| compound | symmetry | case | theory | remark | result | lab value |
|---|---|---|---|---|---|---|
| Na5CuO2Te | P4/mmm, no. 123 | - | GGA-PBEsol | - | directional harmonic mean hole mass ⟨1/mh*⟩⁻¹ 1.171 m_0; arithmetic mean of the Voigt and Reuss shear moduli 15.92 GPa; Hill-averaged Young's modulus 41.46 GPa; C11 63.69 GPa; C12 12.58 GPa | - |
| I2Br | C2, no. 5 | -1% uniaxial strain along [100] | GW (G0W0@HSE06) | doubtful: the step to a band edge, which was taken from another method's bands, may not hold here | calculated band gap 2.90 eV | - |
| BaCaCu4O6 | P2_1/m, no. 11 | - | PBEsol+D3(BJ) | - | calculated band gap 0.35 eV | - |
| W4Mo3 | R-3m | - | DFT-LDA | - | DOS within ~0.2 eV of EF 0.530 states/eV per atom | - |
| wolframite-type MgWO4 | P2/c, no. 13 | - | r²SCAN+rVV10 | - | calculated band gap 3.73 eV | band gap = 4.06 eV (wolframite, monoclinic) |
| CsRb2MnO4 | I-42m, no. 121 | - | PET-OMat-S (machine-learned potential) | without LO-TO splitting | highest optical phonon frequency at Γ 721 1/cm | - |
| Li2TaO3 | Immm | - | MACE-MPA-0 (machine-learned potential) | without LO-TO splitting | highest optical phonon frequency at Γ 564 1/cm | - |
| MgHgPbSnTe4 | P2/m, no. 10 | - | GGA-PBEsol | - | cell volume per atom 29.5 Å3/atom | - |
| YNiAl4Ga2 | R-3m, no. 166 | - | HSE | - | DOS within ~0.2 eV of EF 0.339 states/eV per atom | - |
| LaCoIr | Imma, no. 74 | at 20 GPa | BLYP | - | cell volume per atom 16.6 Å3/atom | - |
| HfPt7 | I4/mmm, no. 139 | - | r²SCAN | - | DOS within ~0.2 eV of EF 0.849 states/eV per atom | - |
| CClF3 | Cmc2_1, no. 36 | at 6 GPa | r²SCAN+rVV10 | - | cell volume per atom 11.9 Å3/atom | - |